crystal & symmetry & system & experiment & functional & remark & highest zone-center phonon frequency [cm-1] \\
\hline
NiAs-type molybdenum mononitride & P6_3/mmc & - & - & PET-OMat-S (machine-learned potential) & without LO-TO splitting & 552 \\
orthorhombic zinc metatitanate & Pna2_1 & - & - & PBE & without LO-TO splitting & 750 \\
trigonal Ge3C & P3m1 & - & - & r2SCAN & without LO-TO splitting & 622 \\
hexagonal Tl3ClBr2 & P-6m2 & (0001) plane strained biaxially by +1.2% & - & PBE & without LO-TO splitting & 129 \\
trigonal Si3Ge2Sn & P3m1 & +1% equibiaxial strain in (0001), other strain components zero & - & LDA & without LO-TO splitting & 467 \\
gallium(II) sulfide & - & two-dimensional structure, cell parameters taken from GaSe & - & PET-OMat-S+D3(BJ) (machine-learned potential) & without LO-TO splitting & 319 \\
trigonal AgCuCl2 & P3m1 & cell parameters taken from AgCuBr2 & - & LDA & without LO-TO splitting & 214 \\
rock-salt ZrC & Fm-3m & +1.5% uniaxial strain along [001] & unstrained ZrC (Fm-3m): zone-centre TO phonon 13 THz (zone-centre optical mode, TO and LO not distinguished) & PBE & without LO-TO splitting & 426 \\
tetragonal CuSbF2Br2 & P4mm & - & - & LDA & doubtful; without LO-TO splitting & 367 \\
orthorhombic InAlPBi & Pmm2 & - & - & r2SCAN & without LO-TO splitting & 350 \\
tetragonal MgZnO2 & P-4m2 & +2.4% equibiaxial strain in (100), other strain components zero & - & rigid-ion Morse (force field) & without LO-TO splitting & 566 \\
α-Mg3Bi2 & P-3m1 & - & - & r2SCAN & without LO-TO splitting & 240 \\
NbRuCoAl & P4mm & -2.4% biaxial strain in the (001) plane & - & r2SCAN & without LO-TO splitting & 373 \\
tetragonal MoAl2 & I4/mmm & - & - & r2SCAN & without LO-TO splitting & 317 \\
trigonal AgInPCl & P3m1 & (10-10) plane strained biaxially by +4.5% & - & revPBE & without LO-TO splitting & 299 \\
α-titanium & P6_3/mmc & ε = +1.5% along [1-100], all other strain components zero & - & PET-OMAD-S (machine-learned potential) & without LO-TO splitting & 214 \\
rutile-type magnesium fluoride & - & (001) plane strained biaxially by +1.6% & unstrained MgF2 (P42/mnm): highest zone-centre phonon 515 cm⁻¹ (polarized Raman scattering at room temperature) & PBE & without LO-TO splitting & 474 \\
Sn2GeC2 & R3m & - & - & MACE-MPA-0 (machine-learned potential) & without LO-TO splitting & 658 \\
B1 lanthanum phosphide & - & (001) plane strained biaxially by +3% & - & PET-OMAD-S (machine-learned potential) & without LO-TO splitting & 185 \\
trigonal HgCdZnTe3 & P3m1 & - & - & SevenNet-0+D3(BJ) (machine-learned potential) & without LO-TO splitting & 166 \\
trigonal CoPtCu & P3m1 & - & - & MACE-MPA-0 (machine-learned potential) & without LO-TO splitting & 234 \\
cubic potassium borohydride & F-43m & uniaxial strain ε = -1% along [110] & unstrained KBH4 (rock salt type, face-centred cubic, Fm-3m): highest zone-centre phonon 2305 cm⁻¹ (powder, Raman spectroscopy) & PBE & without LO-TO splitting & 2348 \\
VFeSb & F-43m & - & - & PBE+U & without LO-TO splitting & 269 \\
rhombohedral Zn2STe & R3m & (0001) plane strained biaxially by -0.8% & - & Stillinger-Weber (force field) & without LO-TO splitting & 424 \\